DFT results

Task: estimate the HSE06+D3 result for an ultrathin sheet of orthorhombic Tl$_2$O$_2$ClBr [Pmm2, no. 25] (2 layers) (remark: doubtful).
Answer: ionization potential 8.3 eV

Task: estimate the DFT-r2SCAN result for Ga-site In (InGa) in orthorhombic YRhGa [Pnma, no. 62] (1 in 8).
Answer: cell length a 6.824 angstrom, b lattice parameter 4.314 angstrom, c 7.794 angstrom, average nearest-neighbor distance at the 4-coordinate dopant site 2.721 angstrom and relative change in volume per atom 1.548 %

Task: estimate the DFT-HSE06 result for O-site C (CO) (site 1 of 3) in tetragonal Sr$_3$Fe$_2$O$_7$ [I4/mmm, no. 139] (1 in 28).
Answer: net spin magnetic moment per cell 30 Bohr magnetons and maximum local spin moment 3.726 Bohr magnetons

Task: estimate the r2SCAN+D3(BJ) result for neutral N on the C site (NC) in orthorhombic AgNCO [Cmcm, no. 63] (32-atom cell).
Answer: mean outward displacement of first-shell atoms from the defect site -0.559 angstrom and maximum atomic displacement in the host lattice 0.764 angstrom

Task: estimate the DFT-r2SCAN result for Ir substituting for Mg in rock-salt MgSe [Fm-3m] (1 in 16).
Answer: cell length a 5.446 angstrom, average nearest-neighbor distance at the 6-coordinate dopant site 2.621 angstrom and relative change in volume per atom -0.956 %

Task: estimate the MACE-MPA-0 (machine-learned potential) result for monoclinic Ni$_6$AuZn$_5$ [P2/m, no. 10].
Answer: polycrystalline shear modulus in the Voigt-Reuss-Hill approximation 50.70 GPa, E$_{VRH}$ 136.5 GPa, Poisson's ratio from the Hill-averaged bulk and shear moduli 0.346, v$_L$ (polycrystal) 4.719 km/s, v$_t$ (polycrystal) 2.288 km/s and Debye temperature derived from elastic moduli 329.7 K

Task: estimate the DFT-r2SCAN result for orthorhombic Ga$_2$Al$_3$PAs$_4$ [Imm2, no. 44].
Answer: direction-averaged hole mass m$_h$ (harmonic mean) 0.233 m₀

Q: What does DFT-HSE06 give for Li-site Mg (MgLi) in orthorhombic LiCaSb [Pnma, no. 62] (1 in 8)?
A: The calculated ε(lowest unoccupied) − ε(highest occupied) is 0.000 eV.

Task: estimate the r2SCAN+rVV10 result for a neutral Cl monovacancy (VCl) (next to 2 Cl) in monoclinic Rb$_2$AgCl$_7$ [C2/m, no. 12] (40-atom cell, from the pure elements).
Answer: formation energy E$_f$ 1.1 eV

Task: estimate the DFT-r2SCAN result for Ge-site Ru (RuGe) in rhombohedral GeTe (1 in 16).
Answer: calculated widest band gap in the vicinity of the Fermi level 0.293 eV and calculated ε(lowest unoccupied) − ε(highest occupied) 0.293 eV
In the lab, undoped GeTe (distorted rock salt, R3m) shows a band gap of 0.6 eV.

Q: What does DFT-r2SCAN give for monoclinic Cd$_2$HgZn$_2$S$_5$ [Cm, no. 8]?
A: The ΔH$_f$ is -0.7 eV atom⁻¹.

Q: What does TM give for the (11$\bar{2}$0) facet of trigonal BiGaTeO$_6$ [P312, no. 149] (10.4 Å film)?
A: The conduction band minimum below the vacuum level is 4.6 eV.

Task: estimate the DFT-r2SCAN result for LaPdAs [P63/mmc].
Answer: density of states N(E) averaged over approximately E$_F$ ± 0.2 eV 0.298 states/eV per atom

Task: estimate the r2SCAN+SOC result for the (110) surface of MoIr3Al2 [P4/mmm] (4.1 Å film).
Answer: calculated band gap E$_g$ 0.0 eV

Task: estimate the DFT-HSE06 result for the (11-20) surface of Zn5Se3Te2 [R3m] (8.2 Å film).
Answer: calculated band gap E$_g$ 2.6 eV

Q: What does EAM (force field) give for the (10$\bar{1}$1) facet of rhombohedral Ta$_6$Al$_7$ [R$\bar{3}$m, no. 166] (13.1 Å film)?
A: The surface energy γ is 1.5 J m-2.

Q: What does DFT-PBEsol give for the (100) facet of orthorhombic KAgF$_3$ [Pnma, no. 62] (9.2 Å film)?
A: The WF is 6.2 eV.

Q: What does PBEsol+DMFT give for W-site Mo (Mo$_\text{W}$) (site 4 of 5) in trigonal V$_2$W$_5$C$_2$N$_5$ [P3m1, no. 156] (20% Mo)?
A: The largest persistent d-electron local moment in the paramagnet is 0.086 Bohr magnetons and the maximum short-time (τ = 0) d-shell moment is 1.720 Bohr magnetons.

Task: estimate the HSE12s result for a neutral Ag-on-Au antisite in AuAg2Sn [P4/mmm] (32-atom cell).
Answer: density of states N(E) averaged over approximately E$_F$ ± 0.4 eV 0.254 states/eV per atom

Task: estimate the DFT-HSE06 result for a neutral Ti vacancy (site 1 of 2) in Ti4CuGaN2 [P-6m2] (32-atom cell).
Answer: density of states N(E) averaged over approximately E$_F$ ± 0.4 eV 0.358 states/eV per atom

Q: What does DFT-r2SCAN give for Pt7Cu5 [P4mm]?
A: The density of states N(E) averaged over approximately E$_F$ ± 0.4 eV is 0.944 states/eV per atom.

Q: What does r2SCAN+rVV10 give for a neutral Sc vacancy in ScBi3O6 [P21/c] (40-atom cell, from the pure elements)?
A: The formation energy E$_f$ is 10.7 eV.

Q: What does DFT-HSE06 give for monoclinic BeZn$_2$Te$_2$Se [Cm, no. 8]?
A: The polycrystalline shear modulus in the Voigt-Reuss-Hill approximation is 29.37 GPa, the E$_{VRH}$ is 74.86 GPa, the ΔH$_{mix}$ relative to BeZn$_2$Te$_3$ (P3m1) and BeZn$_2$Se$_3$ (P3m1) is 34.70 meV atom⁻¹, the Poisson's ratio from the Hill-averaged bulk and shear moduli is 0.274, the v$_L$ (polycrystal) is 4.229 km/s and the v$_t$ (polycrystal) is 2.358 km/s.

Q: What does r2SCAN+rVV10 give for the (11$\bar{2}$0) facet of CaAl2Si2-type BaMg$_2$As$_2$ [P$\bar{3}$m1, no. 164] (11.2 Å film)?
A: The ionization potential is 4.1 eV.